formula	symmetry	case	experiment	functional	result
Ra2YSbO6	#225	-	-	DFT-r2SCAN	theoretical E_g 4.38 eV
RbZn2Cl5	#157	-	-	r2SCAN+rVV10	ΔH_f -1.67 eV/atom
BaZnO2	#63	-	-	G0W0 with spin-orbit coupling	theoretical E_g 3.13 eV
SrSnP	#129	-	-	r2SCAN+rVV10	current spin polarization (I_maj − I_min)/(I_maj + I_min) 0.0 %; v_F (rms) 8.17 10⁵ m/s; smallest principal value of the plasma frequency tensor 1.85 eV; ρλ product 26.4 10⁻¹⁶ Ω m²; minimum ρλ over the transport axes 19.8 10⁻¹⁶ Ω m²; resistivity times electron mean free path along the axis where the product is largest 79.9 10⁻¹⁶ Ω m²
RbInSi2S6	#140	gap: HSE06, wavelength: 589, thickness: 500	-	r2SCAN+rVV10	theoretical Kane energy at the minimum direct band gap 0.00 eV
K2HfF6	#147	-	-	DFT-HSE06	theoretical E_g 9.55 eV
β-GaSe	-	-	-	vdW-DF3-opt2	net magnetization 0.00 Bohr magnetons per atom
LuCu	#221	-	-	isotropic Eliashberg theory in PBEsol	superconducting critical temperature T_c from the isotropic Eliashberg equations 0.0 K
CaCu4P2	#136	-	-	DFT-PBEsol	fully quasi-harmonic average linear thermal expansivity at room temperature using the PBEsol functional 17.0 ×10⁻⁶ K⁻¹; degree of compensation of positive thermal expansion by NTE modes at room temperature, calculated with PBEsol 0.0 %; bulk modulus at 0 K times the square of the mean linear thermal expansion coefficient at room temperature (PBEsol) 28.5 J/(m³ K²)
Ba2BrF2	#129	-	-	r2SCAN, for the best-conducting or the mean polarisation	photon energy at which the interband ε_2 reaches 1 for the best-conducting or the mean polarization 6.82 eV; lowest plasmon energy for the most conductive or the average polarisation 1.03 eV
NaHg	#139	-	NaHg (Cmcm): volume = 25.26 Å³/atom (diffraction)	DFT-r2SCAN	cell volume per atom 25.2 Å³/atom
YBr3	#193	-	YBr3 (R-3): formation enthalpy = -845.6 kJ/mol (298 K, solution calorimetry in 4 N HX)	r2SCAN+rVV10	ΔH_f -2.06 eV/atom
MgSnSeBr2	Cmcm	-	-	r2SCAN+rVV10	cell volume per atom 27.4 Å³/atom
InGaS3	#164	-	-	optB86b-vdW	cell volume per atom 22.6 Å³/atom
BeCN2	#8	-	-	DFT-HSE06	theoretical minimum direct energy gap 4.19 eV; density 1.87 g/cm3
CuHgSCl	#51	-	CuHgSCl (Pbam): volume = 22.36 Å³/atom (diffraction)	r2SCAN+D4	cell volume per atom 22.3 Å³/atom
KCu8Se8	#65	-	-	DFT-r2SCAN	ΔH_f -0.29 eV/atom
Zr6CuBi2	#189	-	-	phonons alone in PBEsol, at 300 K	electron mean free path λ (300 K) 3.2 nm
Cu2Se	#96	-	Cu2Se (phase not stated): formation enthalpy = -14.5 kcal/mol	DFT-r2SCAN	ΔH_f -0.10 eV/atom
YInTeSe	R3m	-	-	r2SCAN+rVV10	cell volume per atom 30.7 Å³/atom
Y(CO3)(OH)	#38	-	-	DFT-r2SCAN	cell volume per atom 13.0 Å³/atom
CaHgB4O8	P-1	-	-	DFT-HSE06	cell volume per atom 12.1 Å³/atom
KLi2BN2	#139	-	-	r2SCAN, of the electrons alone, at long wavelengths	refractive index n 1.821; refractive index anisotropy (Δn) 0.199
NaZn4As3	#166	-	-	r2SCAN, of the electrons alone, at long wavelengths	refractive index n 3.472; refractive index anisotropy (Δn) 0.654